Computed values

compound & symmetry & theory & result & experiment \\
\hline
rhombohedral PbGeSeTe & R3m, rhombohedral & DFT-LDA & hole effective mass (harmonic mean over directions) 0.098 m_0 & - \\
tetragonal RhS2 & P42/mnm, tetragonal & vdW-DF-cx & average volume per atom 17.4 Å³ per atom & RhS2 (Pa-3): volume 14.52 Å³/atom (diffraction) \\